We ran GGA-PBEsol on a (100) film of EuTiO3Cl (about 9 Å thick, with S for the outermost O) and found that its average nearest-neighbor distance is 2.118 Å, its z_max − z_min of the atomic positions is 10.66 Å and its nearest-neighbour distance from a substitution site to the rest of the slab is 2.585 Å.
We ran GGA-PBEsol on LiAg2Cl3 in I4/mmm and found that its elastic stiffness constant C44 is 3.60 GPa, its Poisson's ratio νH in the Hill approximation is 0.422, its longitudinal sound speed in the polycrystalline material is 3.576 km s⁻¹, its vt (polycrystal) is 1.312 km s⁻¹ and its elastic-constant Debye temperature TD is 165.0 K.
When Re substituting for Pd in Pd in Fm-3m (12.5% Re) is calculated with PBEsol+SOC, the DOS within ~0.4 eV of EF is 1.343 states/eV per atom, the highest spin magnetic moment among all atomic sites is 0.263 μB and the maximum absolute local orbital moment is 0.007 μB.
We ran mBJ on Zn substituting for Ge in Ni2GeO4 in Fd-3m (1 in 4) and found that its calculated largest gap near EF is 2.742 eV and its calculated electronic gap between occupied and empty levels is 0.000 eV.
When LuIrSn in P-62m is calculated with HSE06, the DOS within ~0.2 eV of EF is 0.454 states/eV per atom.
When a sheet of monoclinic VTe2 in C2/m (2 layers) is calculated with PBEsol+DMFT, the max. long-lived d moment (PM state) is 1.313 μB, the max. d-shell μ_inst is 2.272 μB and the mass enhancement factor is 1.960.
We ran HSE06 on the (101) surface of Y5PtAu4 in P4/mmm (6.9 Å film) and found that its workfunction is 3.29 eV.
We ran LDA on Mo2VSnS8 in Imm2 and found that its DOS within ~0.4 eV of EF is 0.326 states/eV per atom, its spin polarization P close to the Fermi level is 10.72 % and its highest spin magnetic moment among all atomic sites is 0.695 μB.
When the point defect Se_Cl (site 5 of 6) in Li2AgMnCl6 in P1 (16.7% Se) is calculated with AM05+U (remark: doubtful: the moment doesn't fit the electron count, so bands are partly filled on this k-mesh), the net magnetic moment of the simulation cell (spin only) is 4.825 μB and the highest spin magnetic moment among all atomic sites is 4.216 μB.
When the (101) surface of AgCu in P4/nmm (8.3 Å film) is calculated with EAM (force field), the γ_surf is 1.15 J/m^2.
When Nb4Si4Bi3Sb in I4mm is calculated with PET-OMat-S (machine-learned potential), the vt (polycrystal) is 2.974 km s⁻¹ and the elastic-constant Debye temperature TD is 363.4 K.
When ordered MgS0.2Te0.4Se0.4 in Cm is calculated with r²SCAN, the E_f is -1.32 eV per atom.
We ran optPBE-vdW on the (110) surface of Ti2Ru3Ga in P4/mmm (8.6 Å film) and found that its calculated E_gap is 0.00 eV.
When the point defect Ti_Zr (11-fold site) in Hf2Zr7 in P-62m (1 in 21) is calculated with HISS, the DOS within ~0.4 eV of EF is 0.727 states/eV per atom.
We ran r²SCAN on vanadium replacing cobalt in D019 MoCo3 (1 in 18) and found that its unit cell dimension a is 5.081 Å, its length of lattice vector c is 4.111 Å, its average distance from the dopant site to its 12 nearest neighbors is 2.558 Å and its relative change in volume per atom is 1.221 %.
When Au substituting for Zn in Zr4ZnInC2 in P-6m2 (1 in 4) is calculated with HISS, the DOS within ~0.4 eV of EF is 0.400 states/eV per atom.
When a film, in (100) orientation, of Na4InBr5 (about 14 Å thick ({310} on the underlying cubic axes), with Ag for the outermost Na) is calculated with GGA-PBEsol, the ionization energy is 4.66 eV.
We ran r²SCAN on CuGeAsS(11-20) in R3m (5.7 Å film) and found that its workfunction is 5.25 eV.
We ran HSE06 on ordered GaP0.2As0.4Sb0.4 in I-4m2 and found that its calculated E_gap is 0.80 eV.
When the point defect v_Ni⁰ in MgRuNiGa in F-43m (32-atom cell) is calculated with r²SCAN, the average outward displacement of the defect's nearest neighbors is -0.045 Å and the largest atomic shift in the host crystal is 0.103 Å.
When Fr2KYBr6(110) in Fm-3m (12.4 Å film) is calculated with GGA-PBEsol, the ionization energy is 6.26 eV.
When Ca2MnBr6 in C2/m is calculated with SCAN (remark: doubtful), the average electron effective mass is 1.94 mₑ.
We ran r²SCAN on a film, in (110) orientation, of MgMnAu2 (about 9 Å thick, with Cd for the outermost Mg) and found that its net spin moment is 1.13 μB per atom.
When HgS in P42/mnm is calculated with GGA-PBEsol, the mean atomic volume is 26.9 Å³ per atom. In experiments on HgS (F-43m), the volume is 25.05 Å³/atom (diffraction).